ordered Mg0.375Hg0.125Zn0.5Te (No. 156), neutral Zn vacancy (site 1 of 4), 48-atom cell; AM05 (remark: doubtful: the moment doesn't fit the electron count, so bands are partly filled on this k-mesh); calculated largest gap near E_F 0.747 eV; calculated HOMO-LUMO gap 0.000 eV
TlCsI4 (No. 14), Cl substituting for I (3-fold site), 1 in 16; r2SCAN+D3(BJ)-ATM; calculated largest gap near E_F 2.219 eV; calculated HOMO-LUMO gap 1.493 eV
ordered Sc0.25In0.375Ga0.375N (No. 8); HSE06 hybrid DFT; calculated largest gap near E_F 2.214 eV; calculated HOMO-LUMO gap 2.214 eV
scheelite-type MoCaO4 (No. 88), Fe substituting for Ca, 1 in 4; r2SCAN+rVV10 (remark: doubtful); calculated largest gap near E_F 2.084 eV [experiment: undoped MoCaO4 (I41/a): band gap = 3.87 eV (powder, optical band gap)]
BSe, Si substituting for B in a sheet, 1 in 32; HSE06 hybrid DFT; calculated largest gap near E_F 2.948 eV; total magnetic moment per cell 1 μB; maximum spin magnetic moment on a single atom 0.059 μB
Ta2O5 (No. 59), Cr substituting for Ta, 12.5% Cr; r2SCAN meta-GGA; calculated largest gap near E_F 1.068 eV; calculated HOMO-LUMO gap 1.068 eV [experiment: Ta2O5 (phase not stated): band gap = 4.0 eV (n-type)]
scheelite-type BaWO4 (I41/a), Ti substituting for Ba, 1 in 4; DSH (remark: doubtful); calculated largest gap near E_F 3.180 eV
Nb2TiZnO8 (No. 3), neutral antisite Ti on the Nb sublattice (6-fold site), 24-atom cell; r2SCANh; calculated largest gap near E_F 2.049 eV; calculated HOMO-LUMO gap 1.727 eV; total magnetic moment per cell 1 μB; maximum spin magnetic moment on a single atom 0.470 μB
NbLaO4 (No. 88), Zn substituting for Nb, 1 in 10; r2SCAN meta-GGA; calculated largest gap near E_F 3.753 eV; calculated HOMO-LUMO gap 0.067 eV [experiment: NbLaO4 (C2/c): optical gap = 4.35 eV (from a fit that allows for excitons, at an unstated temperature, by diffuse reflectance, on a powder)]
Al10MgO16 (No. 160); HSE06 hybrid DFT; calculated largest gap near E_F 6.606 eV; calculated HOMO-LUMO gap 6.606 eV
ordered Mg0.25Cd0.5Zn0.25S (No. 160), neutral antisite Zn on the Mg sublattice, 32-atom cell; GGA-PBEsol; calculated largest gap near E_F 1.374 eV; calculated HOMO-LUMO gap 1.374 eV
Bi2ScNaO6 (No. 146), Te substituting for Bi (site 1 of 2), 1 in 8; HSE06 hybrid DFT; calculated largest gap near E_F 1.433 eV; calculated HOMO-LUMO gap 0.000 eV
ordered Ga0.5Al0.5As0.25Sb0.75 (No. 6); WC; calculated largest gap near E_F 0.398 eV; calculated HOMO-LUMO gap 0.398 eV
Ga2HgS2Se2 (No. 5); DSH; calculated largest gap near E_F 2.573 eV; calculated HOMO-LUMO gap 2.573 eV
GaTl2LiF6 (No. 164), neutral interstitial Li, 30-atom cell; HSE06 hybrid DFT (remark: doubtful: a missing or small moment may come from starting with too little spin, or none); calculated largest gap near E_F 5.628 eV; calculated HOMO-LUMO gap 0.000 eV
CN (No. 58), Cl substituting for N, 1 in 16; HSE06 hybrid DFT; calculated largest gap near E_F 1.422 eV; calculated HOMO-LUMO gap 1.422 eV